Computed values

TlScLi<sub>2</sub>S<sub>2</sub>Se<sub>2</sub> (No. 1), ε_[010] = -2.25%, uniaxial by PBEsol → atomic volume 24.3 Å^3/atom
delta-Al<sub>3</sub>Pd<sub>2</sub> (No. 164), at 4.5 GPa by MEAM (force field) → atomic volume 14.3 Å^3/atom
Ca2PtCu3 (R-3m) by PBEsol → atomic volume 16.8 Å^3/atom
InCu<sub>2</sub> (No. 227) by PET-OMat-S (machine-learned potential) → atomic volume 15.1 Å^3/atom
barium aluminum niobate (Ba<sub>2</sub>AlNbO<sub>6</sub>) (No. 225), at 6 GPa by PET-MAD-S 1.6 (machine-learned potential) → atomic volume 12.3 Å^3/atom
hafnium germanate (HfGeO<sub>4</sub>) (No. 65), biaxial ε<sub>∥</sub> = +1%, (001) plane by rMS-RPBEl → atomic volume 11.3 Å^3/atom; vs experimental value: unstrained HfGeO4 (I41/a): volume 10.34 Å³/atom (diffraction)
AuNiZn<sub>4</sub> (No. 123) by HSE06 → atomic volume 14.1 Å^3/atom
AlGa<sub>4</sub>In<sub>2</sub>P<sub>7</sub> (No. 44), ε_[100] = +1%, uniaxial by PBEsol → atomic volume 21.7 Å^3/atom
HfTe2 (R-3m) by rVV10 → atomic volume 32.2 Å^3/atom
InSc<sub>2</sub>YN<sub>4</sub> (No. 65), biaxial ε<sub>∥</sub> = +0.5%, (001) plane by revTPSS → atomic volume 12.8 Å^3/atom
Ir<sub>2</sub>Ti<sub>2</sub>La (No. 69) by optPBE-vdW → atomic volume 20.4 Å^3/atom
Al<sub>4</sub>Ga<sub>2</sub>P<sub>3</sub>As<sub>3</sub> (No. 25) by PET-OMAD-S+D3(BJ) (machine-learned potential) → atomic volume 21.0 Å^3/atom
WMo<sub>2</sub>Ti<sub>3</sub>Ge<sub>2</sub>Si (No. 38) by LDA → atomic volume 14.8 Å^3/atom
AlPdRh<sub>2</sub> (No. 139) by r2SCAN → atomic volume 14.0 Å^3/atom
ZnMgGeSe<sub>4</sub> (No. 82) by PBEsol+D3(BJ) → atomic volume 23.2 Å^3/atom
LaPdBi2 (P4/nmm) by r2SCAN+SOC → atomic volume 27.5 Å^3/atom